Computed values

titanium pyrophosphate [#148]
functional: r²SCAN+rVV10
volume per atom: 13.4 A^3/atom

KCoPdF6 [P1]
functional: r²SCAN+U
volume per atom: 14.5 A^3/atom

RhTeI [#156]
functional: rev-vdW-DF2
volume per atom: 27.3 A^3/atom

vacancy-ordered double perovskite cesium hexachlorotungstate(IV) [#225]
functional: r²SCAN+U
volume per atom: 31.3 A^3/atom
measured: volume = 29.87 Å³/atom (293 K, diffraction)